First-principles data

Al₇N₃Sb₄ (space group R3, rhombohedral) by HSE06 → volume 18.5 Å³ per atom
corundum-type vanadium trioxide (space group R-3c, rhombohedral), -2.4% biaxial strain in the (10-10) plane by r2SCAN → volume 9.8 Å³ per atom; vs measured: unstrained V2O3 (R-3c): volume = 9.88 Å³/atom (diffraction)
Cs₂KAlCl₆ (space group Fm-3m, cubic) by r2SCAN → volume 30.1 Å³ per atom
In4GeS3 (space group I4/mmm), -1% uniaxial strain along [100] by PBEsol → volume 21.5 Å³ per atom
ZrTiNb₂N₂ (space group Pm, monoclinic) by r2SCAN → volume 13.7 Å³ per atom
Pd₄AuSn (space group C2/m, monoclinic), -1.5% uniaxial strain along [001] by SevenNet-0 (machine-learned potential) → volume 16.7 Å³ per atom
ScAgZrS₄ (space group Imma, orthorhombic) by r2SCAN+rVV10 → volume 21.8 Å³ per atom
Hg₃Zn₅S₅Se₃ (space group P3m1, trigonal) by HSE06 → volume 23.3 Å³ per atom
CaRu2P2 (space group I4/mmm) by HSE06 → volume 15.8 Å³ per atom
Sc₂InGaO₆ (space group P-3m1, trigonal), -1% uniaxial strain along [0001] by PBEsol → volume 12.0 Å³ per atom
C2HgN2Te2 (space group P21/c) by PET-MAD-S 1.6+D3(BJ) (machine-learned potential) (remark: doubtful: it relaxed to a cell whose proportions differ from the given one's by over 8%) → volume 25.0 Å³ per atom
BaAlSiN₃ (space group P2₁, monoclinic) by r2SCAN → volume 12.7 Å³ per atom
KLaO₂ (space group R-3m, rhombohedral) by PBEsol → volume 18.2 Å³ per atom; vs measured: volume = 18.49 Å³/atom (diffraction)
Ba₄PtP (space group P2/m, monoclinic) by PBEsol → volume 45.6 Å³ per atom
zinc monoxide (space group P3m1, trigonal), -2.4% biaxial strain in the (0001) plane by HSE06 → volume 11.6 Å³ per atom; vs measured: unstrained ZnO (P63mc): volume = 11.80 Å³/atom (diffraction)
ZrS2 (space group C2/m) by r2SCAN → volume 23.2 Å³ per atom
AgIn (space group I41/amd) by PET-OMat-S (machine-learned potential) → volume 21.2 Å³ per atom
ordered Sn₀.₅Ge₂.₅Nb₂ (space group R3m, rhombohedral) by PBEsol → volume 18.8 Å³ per atom
Rb₂AgRhH₆ (space group P-3m1, trigonal), -1.5% biaxial strain in the (0001) plane by r2SCAN → volume 15.9 Å³ per atom
Ba₂Au₄ZnGaIn₂ (space group C222, orthorhombic), -1% biaxial strain in the (001) plane by r2SCAN+SOC → volume 24.4 Å³ per atom
LaAg₂GeSi (space group I4mm, tetragonal) by r2SCAN → volume 20.3 Å³ per atom
Ba₄Zr₃PbO₁₂ (space group Im-3m, cubic) by r2SCAN → volume 15.1 Å³ per atom
Ir₂CoNi (space group I-4m2, tetragonal) by r2SCAN (remark: doubtful: a missing or small moment may come from starting with too little spin, or none) → volume 12.3 Å³ per atom
CaYCuAg (space group F-43m, cubic) by OFR2 → volume 22.0 Å³ per atom
WV₂C₂ (space group R-3m, rhombohedral) by HSE06 → volume 10.5 Å³ per atom
Fr₂PdH₆ (space group Fm-3m, cubic), at 4 GPa by PBEsol → volume 16.8 Å³ per atom
Sc₃Pt₂Al (space group Immm, orthorhombic), -3% biaxial strain in the (001) plane by PBEsol → volume 17.9 Å³ per atom
ordered AlP₀.₄As₀.₆ (space group I-4m2, tetragonal) by PET-OMAD-S (machine-learned potential) → volume 21.9 Å³ per atom
Na₇SbO₆ (space group R3, rhombohedral) by PBEsol → volume 13.1 Å³ per atom
InAl₂P₂As (space group Imm2, orthorhombic) by PBEsol → volume 22.7 Å³ per atom
InAl3P3Bi (space group P3m1) by PBEsol → volume 24.1 Å³ per atom
BaYCuSe₃ (space group Cmcm, orthorhombic) by r2SCAN → volume 25.9 Å³ per atom